Computed values

PET-OMat-S+D3(BJ) (machine-learned potential) predicts that Cs2HfBr2Cl3I (space group Fmm2) has a ΔEf of -2.1 eV atom⁻¹.
HSE06+D3(BJ) gives HfTi2Se6 (space group P-31m) (remark: doubtful: it includes the strain energy of another functional's geometry) a ΔEf of -1.3 eV atom⁻¹.
PET-MAD-S 1.6+D3(BJ) (machine-learned potential) gives K2In2AsP (space group P-1) a ΔEf of -0.6 eV atom⁻¹.
DFT (PBEsol) gives Mg5RhIn2 (space group Amm2) a ΔEf of -0.2 eV atom⁻¹.
DFT (PBEsol) predicts that orthorhombic calcium metaplumbate has a ΔEf of -1.8 eV atom⁻¹.
DFT (LDA) predicts that LaCuGa3 (space group I4mm) has a ΔEf of -0.6 eV atom⁻¹.
MACE-MPA-0 (machine-learned potential) gives ordered AgInSe1.5S0.5 (space group Pc) a ΔEf of -0.4 eV atom⁻¹.
SevenNet-0 (machine-learned potential) gives ordered In0.6Al0.2Ga0.2P (space group C222_1) a ΔEf of -0.3 eV atom⁻¹.
r2SCAN+SOC predicts that LiMgWPd9 (space group I4/mmm) has a ΔEf of -0.3 eV atom⁻¹.
r2SCAN+rVV10 gives Hf2TiN2 (space group C2/m) (remark: doubtful: it includes the strain energy of another functional's geometry) a ΔEf of -1.7 eV atom⁻¹.
rev-vdW-DF2 gives an ultrathin sheet of 1T-chromium ditelluride (space group P-3m1) (1 layer) a ΔEf of 0.0 eV atom⁻¹.
DFT (LDA) gives Sc5SiTe4 (space group I4/m) (remark: doubtful: it includes the strain energy of another functional's geometry) a ΔEf of -1.2 eV atom⁻¹.
DFT (PBEsol) gives BaScCuSe3 (space group P2_1/m) a ΔEf of -1.5 eV atom⁻¹.
DFT (PBEsol) predicts that Ga4PBi3 (space group P-43m) has a ΔEf of 0.0 eV atom⁻¹.
SevenNet-0 (machine-learned potential) gives Ru9Ir7 (space group P3m1) a ΔEf of 0.0 eV atom⁻¹.
r2SCAN-L gives FeCo3Ga4 (space group P4/mmm) (remark: doubtful: it includes the strain energy of another functional's geometry) a ΔEf of -0.2 eV atom⁻¹.
PBEsol+SOC predicts that LaYSc2Zn2In2 (space group P-4m2) (remark: doubtful: it includes the strain energy of another functional's geometry) has a ΔEf of -0.3 eV atom⁻¹.
DFT (r2SCAN) gives LaInO (space group P4/nmm) a ΔEf of -2.3 eV atom⁻¹.
DFT (r2SCAN) gives ScGaO3 (space group P63cm) a ΔEf of -3.0 eV atom⁻¹.
rev-vdW-DF2 predicts that an ultrathin sheet of Nb2Sn3S6Se4 (space group Cm) (1 layer) (remark: doubtful: it includes the strain energy of another functional's geometry) has a ΔEf of -0.6 eV atom⁻¹.
DFT (r2SCAN) predicts that Sn4RuP4 (space group P1) has a ΔEf of -0.2 eV atom⁻¹.
DFT (LDA) gives Ti6Al2C (space group Fm-3m) (remark: doubtful: it includes the strain energy of another functional's geometry) a ΔEf of -0.4 eV atom⁻¹.
DFT (PBEsol) gives Fe7InN2 (space group Fm-3m) a ΔEf of -0.1 eV atom⁻¹.
DFT (LDA) gives trisilver arsenate (space group P-43n) (remark: doubtful: it includes the strain energy of another functional's geometry) a ΔEf of -0.7 eV atom⁻¹. In experiments on Ag3AsO4 (P-43n), the formation enthalpy is -634 kJ/mol (powder, 298 K, tabulated standard enthalpy).